- CaNiCrO(PO₄)₂ (space group Pnma, no. 62): hybrid DFT (HSE06) calculated band gap 2.69 eV
- K3Mn2F7 (space group I4/mmm): r2SCAN+U Neel temperature 56 K, mean field temperature 106 K, Curie Weiss temperature -113 K, magnon bandwidth 11 meV, fastest magnon speed 4.5 km/s [experiment: Néel temperature = 58.3 K]
- ScNb₅Mo₆ (space group Immm, no. 71): DFT (r2SCAN) interband ε2 (0.5 eV) 163, interband ε2 (0.75 eV) 70, interband ε2 (1 eV) 42, interband ε2 (1.25 eV) 31, interband ε2 (1.5 eV) 20, interband ε2 (2 eV) 19
- Sr3CeFe2O9 (space group P-3m1): hybrid DFT (HSE06) calculated gap of one spin 2.88 eV